Calculated properties

| Crystal | Symmetry | System | Theory | Result | lab value |
|---|---|---|---|---|---|
| NaCl-type CaTe | - | - | PBEsol | modulus of rigidity (Hill average) 25.35 GPa; Hill Young's modulus EH 62.92 GPa; C11 93.92 GPa; C12 13.84 GPa; C44 18.50 GPa | - |
| TiMoN | I41md, no. 109 | - | PET-OMat-S (machine-learned potential) | modulus of rigidity (Hill average) 75.12 GPa; Hill Young's modulus EH 200.6 GPa; C11 386.4 GPa; C12 161.0 GPa; C13 141.1 GPa; C33 234.8 GPa | - |
| Rb3NbO8 | I-42m | - | PBEsol | modulus of rigidity (Hill average) 14.60 GPa; Hill Young's modulus EH 38.06 GPa; C11 75.45 GPa; C12 24.20 GPa; C13 15.40 GPa | - |
| PdBe | Pm-3m | on the lattice of PdCu | PET-OMAD-S (machine-learned potential) | modulus of rigidity (Hill average) 31.86 GPa; Hill Young's modulus EH 84.74 GPa; C11 106.8 GPa; C12 71.17 GPa; C44 46.99 GPa; polycrystalline Poisson's ratio ν (Hill average) 0.330 | - |
| cubic Mg2Si | - | -0.8% biaxial strain parallel to (001) | PBEsol | modulus of rigidity (Hill average) 48.12 GPa; Hill Young's modulus EH 113.8 GPa; E_strain 1.239 meV atom⁻¹; average in-plane normal stress (+ tensile, − compressive) -1.114 GPa; polycrystalline longitudinal elastic wave velocity vl 7.784 km s⁻¹; speed of sound (shear waves, polycrystal) 4.853 km s⁻¹ | unstrained Mg2Si (Fm-3m): shear modulus 47.6 GPa (Voigt average from measured stiffnesses); unstrained Mg2Si (antifluorite, Fm-3m): Young's modulus 120 GPa |
| TiHfC2 | I41/amd | - | PET-OMAD-S (machine-learned potential) | modulus of rigidity (Hill average) 157.9 GPa; Hill Young's modulus EH 392.1 GPa; C11 527.1 GPa; C12 112.1 GPa; C13 115.9 GPa; C33 536.4 GPa | - |
| Ba2CuO2Br | R-3m, no. 166 | - | PBEsol | modulus of rigidity (Hill average) 14.91 GPa; Hill Young's modulus EH 40.40 GPa; C11 71.79 GPa; C12 39.56 GPa; C13 32.20 GPa | - |
| cubic Mg2Sn | - | - | PET-OMAD-S (machine-learned potential) | modulus of rigidity (Hill average) 21.90 GPa; Hill Young's modulus EH 56.61 GPa; C11 69.25 GPa; C12 33.57 GPa; C44 25.12 GPa; frequency of the highest optical mode at Γ in the computed cell 259.7 cm⁻¹ | shear modulus 34.2 GPa (single crystal, isotropic average of measured single-crystal elastic constants), C11 82.4 GPa (300 K), C12 20.8 GPa (300 K), C44 36.6 GPa |
| hexagonal graphite (C) | - | at a pressure of 2 GPa | rev-vdW-DF2 | modulus of rigidity (Hill average) 127.4 GPa; Hill Young's modulus EH 308.9 GPa; C11 1121 GPa; C12 197.9 GPa; C13 -3.68 GPa; C33 65.12 GPa | C (graphite, P63/mmc) at ambient pressure: shear modulus 9.7 GPa (polycrystal, 298 K, isotropic graphite, extrapolated to zero porosity), Young's modulus 1000 GPa (single crystal, whisker, tensile along whisker axis), C11 1060 GPa (298 K, highly ordered pyrolytic graphite, in air), C12 180 GPa (single crystal, 293 K), C13 15 GPa (single crystal, 293 K), C33 36.5 GPa (298 K, highly ordered pyrolytic graphite, in air) |
| zircon-type LaVO4 | - | - | PET-OMAD-S (machine-learned potential) | modulus of rigidity (Hill average) 30.03 GPa; Hill Young's modulus EH 77.23 GPa; C11 103.8 GPa; C12 4.09 GPa; C13 44.32 GPa; C33 208.1 GPa | - |
| Ga3P2N | P3m1, no. 156 | - | PBEsol | modulus of rigidity (Hill average) 52.74 GPa; Hill Young's modulus EH 134.3 GPa; C11 166.8 GPa; C12 65.06 GPa; C13 52.67 GPa; C33 216.7 GPa | - |
| MoAl2 | P6/mmm | - | MACE-MPA-0 (machine-learned potential) | modulus of rigidity (Hill average) 55.66 GPa; Hill Young's modulus EH 149.7 GPa; C11 234.6 GPa; C12 158.0 GPa; C13 72.99 GPa; C33 369.6 GPa | - |
| cubic BaF2 | - | - | PET-OMAD-S (machine-learned potential) | modulus of rigidity (Hill average) 22.16 GPa; Hill Young's modulus EH 59.55 GPa; C11 91.56 GPa; C12 49.36 GPa; C44 22.90 GPa; polycrystalline Poisson's ratio ν (Hill average) 0.344 | shear modulus 25.2 GPa, Young's modulus 65 GPa (cubic, 293 K, polycrystal average from single-crystal data), C11 91.22 GPa (cubic, single crystal, 293 K), C12 41 GPa (293 K), C44 26 GPa (300 K), Poisson's ratio 0.303 (fluorite, single crystal, 295 K, Hill average of single-crystal constants, ultrasonic pulse) |
| SrGaSiH | P3m1, no. 156 | - | PET-OMAD-S (machine-learned potential) | modulus of rigidity (Hill average) 38.74 GPa; Hill Young's modulus EH 93.17 GPa; C11 132.8 GPa; C12 36.22 GPa; C13 25.93 GPa; C33 62.22 GPa | - |
| chalcopyrite AgInS2 | I-42d, no. 122 | - | PET-OMAD-S (machine-learned potential) | modulus of rigidity (Hill average) 15.39 GPa; Hill Young's modulus EH 42.58 GPa; C11 73.40 GPa; C12 55.78 GPa; C13 54.72 GPa; C33 69.26 GPa | - |
| CsCl-type TaMo | - | - | EAM (force field) | modulus of rigidity (Hill average) 86.68 GPa; Hill Young's modulus EH 229.6 GPa; C11 312.4 GPa; C12 170.2 GPa; C44 98.97 GPa; polycrystalline Poisson's ratio ν (Hill average) 0.324 | - |
| Ag2BrCl | P4/mmm | - | PBE | modulus of rigidity (Hill average) 8.09 GPa; Hill Young's modulus EH 22.77 GPa; frequency of the highest optical mode at Γ in the computed cell 142.1 cm⁻¹; polycrystalline Poisson's ratio ν (Hill average) 0.407; polycrystalline longitudinal elastic wave velocity vl 2.973 km s⁻¹; speed of sound (shear waves, polycrystal) 1.176 km s⁻¹ | - |
| AuAgZn2 | Fm-3m | - | PET-OMAD-S (machine-learned potential) | modulus of rigidity (Hill average) 25.81 GPa; Hill Young's modulus EH 72.21 GPa; C11 127.3 GPa; C12 114.8 GPa; C44 59.26 GPa; polycrystalline Poisson's ratio ν (Hill average) 0.399 | - |
| zinc-blende ZnSe | F-43m | at 4 GPa | PBEsol | modulus of rigidity (Hill average) 28.25 GPa; Hill Young's modulus EH 76.17 GPa; C11 105.8 GPa; C12 72.29 GPa; C44 40.06 GPa | ZnSe (F-43m) at ambient pressure: shear modulus 29.1 GPa, Young's modulus 68.9 GPa; ZnSe (cubic ZnS structure, F-43m) at ambient pressure: C12 48.8 GPa; ZnSe (cubic, F-43m) at ambient pressure: C11 81 GPa (293 K), C44 44 GPa (293 K) |
| Ti | P6/mmm | at 3 GPa | PET-OMAD-S (machine-learned potential) | modulus of rigidity (Hill average) 56.18 GPa; Hill Young's modulus EH 146.1 GPa; C11 213.5 GPa; C12 91.06 GPa; C13 64.98 GPa; C33 227.8 GPa | Ti (P6/mmm) at ambient pressure: shear modulus 60 GPa (polycrystal, resonant ultrasound), Young's modulus 152 GPa (polycrystal, resonant ultrasound), C11 178.9 GPa (300 K, measured polycrystal stiffness), C12 90.2 GPa (300 K, measured polycrystal stiffness), C13 60.8 GPa (300 K, measured polycrystal stiffness), C33 228.4 GPa (300 K, measured polycrystal stiffness) |
| Al2NP | R3m | - | PBE | modulus of rigidity (Hill average) 57.23 GPa; Hill Young's modulus EH 146.3 GPa; C11 184.3 GPa; C12 63.48 GPa; C13 59.91 GPa; C33 263.0 GPa | - |
| CaAl2Se4 | I-4 | - | PET-OMAD-S (machine-learned potential) | modulus of rigidity (Hill average) 13.80 GPa; Hill Young's modulus EH 35.31 GPa; C11 71.75 GPa; C12 17.47 GPa; C13 19.64 GPa; C33 22.55 GPa | - |
| NbCo2Al | P4/mmm, no. 123 | - | SevenNet-0 (machine-learned potential) | modulus of rigidity (Hill average) 45.46 GPa; Hill Young's modulus EH 127.7 GPa; C11 270.4 GPa; C12 184.0 GPa; C13 196.0 GPa; C33 330.7 GPa | - |
| zinc-blende AlP | F-43m | +2.4% shear strain between [110] and [001] | PBEsol | modulus of rigidity (Hill average) 46.03 GPa; Hill Young's modulus EH 117.3 GPa; E_strain 2.211 meV atom⁻¹; τ_shear 1.444 GPa; polycrystalline Poisson's ratio ν (Hill average) 0.274 | - |